Computed values

* rhombohedral MgNbF₆: r2SCAN formation energy per atom -3.47 eV/atom
* LaAlSi (I41md): r2SCAN formation energy per atom -0.74 eV/atom
* orthorhombic perovskite SrPbO₃: r2SCAN+rVV10 formation energy per atom -2.00 eV/atom [lab value: formation enthalpy = -949.4 kJ/mol (powder, 298.15 K, isoperibol solution calorimetry in 6M HCl)]
* Ti₃As₂S₆ (R-3m): r2SCAN+rVV10 formation energy per atom -1.24 eV/atom
* HoCuPb (P6₃mc): r2SCAN formation energy per atom -0.51 eV/atom
* La₅Tl₃ (I4/mcm): PBE formation energy per atom -0.35 eV/atom
* BaZnF₄ (Cmc2₁): r2SCAN formation energy per atom -3.41 eV/atom
* NdNi₂Sn₂ (P4/nmm): r2SCAN formation energy per atom -0.55 eV/atom
* ordered Zr₀.₅Ti₀.₅Pd (Pmmn): r2SCAN formation energy per atom -0.57 eV/atom
* La₂Pt₂In (P4/mbm): r2SCAN formation energy per atom -1.17 eV/atom
* Be₄P₆N₁₂Te (I-43m): r2SCAN formation energy per atom -0.85 eV/atom
* ZrTiSb (I4/mmm): r2SCAN formation energy per atom -0.73 eV/atom
* TlBiO₂(NO₃)₂ (I2₁2₁2₁): r2SCAN+rVV10 formation energy per atom -0.65 eV/atom
* Na3YO2(OH)2 (R-3m): r2SCAN formation energy per atom -2.01 eV/atom
* B2 YAu: PBE formation energy per atom -0.88 eV/atom
* LaEuRu₆B₄ (Pmmm): r2SCAN formation energy per atom -0.40 eV/atom